First-principles data

Formula & Symmetry & System & observed & Method & Result \\
\hline
InGaAlTe3 & Cm & +2.4% biaxial strain in the (001) plane, other dimensions held & - & HSE06+D3 & theoretical min. direct gap 1.810 eV; strain energy 5.635 meV/atom; half-trace of the in-plane stress tensor (compression negative) 1.110 GPa \\
Sc2Si4O11 & P-1, no. 2 & +0.8% uniaxial strain parallel to [100] & - & HSE06+D3(BJ) & theoretical min. direct gap 6.013 eV \\
HfSn3O8 & C222 & - & - & WC & theoretical min. direct gap 2.349 eV \\
Al3Ga2InP6 & R3, no. 146 & - & - & PBEsol+D3 & theoretical min. direct gap 1.553 eV \\
CaZrN2O8 & P-3 & - & - & LDA & theoretical min. direct gap 3.322 eV \\
Mo2W2Se3Te5 & P3m1, no. 156 & - & - & rSCAN & theoretical min. direct gap 0.768 eV \\
SnCd2Cu4SiS2Se6 & Cm, no. 8 & +1% uniaxial strain parallel to [001] & - & r2SCAN0 & theoretical min. direct gap 2.104 eV \\
ZrIn2Se3 & P21/m, no. 11 & +2.4% (010) biaxial strain, out-of-plane dimension fixed & - & r2SCAN+rVV10 & theoretical min. direct gap 0.298 eV \\
C3IN & P21/m, no. 11 & at 3 GPa & - & DD-r2SCANH & theoretical min. direct gap 4.505 eV \\
C2H6Cd & P21/c, no. 14 & - & - & HSE06+D3(BJ) & theoretical min. direct gap 5.022 eV \\
LiCd2GaS4 & I-4 & +3% biaxial strain in the (001) plane & - & rev-vdW-DF2 & theoretical min. direct gap 1.628 eV \\
HgCd4S4Te & Cm, no. 8 & biaxial ε∥ = +0.8%, (001) plane & - & HSE & theoretical min. direct gap 1.047 eV; strain energy 0.566 meV/atom; half-trace of the in-plane stress tensor (compression negative) 0.493 GPa \\
Bi3Ba2Li8Sb & Pm, no. 6 & - & - & HSE & theoretical min. direct gap 0.890 eV \\
ScGe2SbTe5 & P3m1, no. 156 & - & - & GW (G₀W₀@HSE06) & theoretical min. direct gap 0.692 eV \\
Te2Se & P63mc, no. 186 & Cmc2₁ starting structure & - & B3LYP & theoretical min. direct gap 1.271 eV \\
stannite ZnCu2SiTe4 & - & biaxial ε∥ = +1.5%, (110) plane & unstrained ZnCu2SiTe4 (tetragonal, I-42m): band gap = 1.47 eV & HSE & theoretical min. direct gap 1.028 eV \\
ZnCd2Mg2Se5 & R3m, no. 160 & - & - & r2SCANh & theoretical min. direct gap 1.581 eV \\
Cd4GeSiO8 & P2/m, no. 10 & biaxial ε∥ = +0.8%, (010) plane & - & MGGAC & theoretical min. direct gap 1.595 eV \\
Ag4Zn2Si2SeSTe6 & P1 & on the lattice of Ag4Cd2Si2SeSTe6 & - & HSE & theoretical min. direct gap 0.715 eV \\
Al2In2NP3 & Pmm2, no. 25 & - & - & r²SCAN & theoretical min. direct gap 0.583 eV \\
ordered PbSe0.5Te0.5 & Pmn21, no. 31 & - & PbSe0.5Te0.5 (alloy, Fm-3m): band gap = 0.3 eV (300 K, optical gap) & r2SCAN+rVV10 & theoretical min. direct gap 0.730 eV \\
SnPb3Hg2S6 & P3m1, no. 156 & - & - & r²SCAN & theoretical min. direct gap 0.632 eV \\
AgCdHgBSe4 & I-4 & +1% uniaxial strain along [100] & - & r²SCAN & theoretical min. direct gap 0.307 eV \\
Cd3Sn2SeTe4 & Cm, no. 8 & - & - & HSE & theoretical min. direct gap 1.550 eV \\